* Pb2SbCl (P3m1): PET-MAD-S 1.6 (machine-learned potential) Hill shear modulus 3.34 GPa, isotropic Young's modulus in the Voigt–Reuss–Hill (VRH) scheme 9.60 GPa, C11 34.60 GPa, C12 19.34 GPa, C13 20.61 GPa, C33 44.86 GPa
* 3C-GaP: GFN1-xTB (tight binding) Hill shear modulus 39.59 GPa, isotropic Young's modulus in the Voigt–Reuss–Hill (VRH) scheme 99.62 GPa, energy relative to wurtzite -7.55 meV per atom, Poisson's ratio (Hill) 0.258, Vickers hardness (empirical model) 5.977 GPa, polycrystalline longitudinal sound velocity 5.721 km/s [experiment: shear modulus = 55.3 GPa (isotropic average of measured elastic constants), Young's modulus = 140 GPa, Poisson's ratio = 0.31 (single crystal), Knoop hardness = 9.45 GPa (25 g load, varies by ±1550 MPa with indenter orientation), longitudinal speed of sound = 6.32 km/s (298 K)]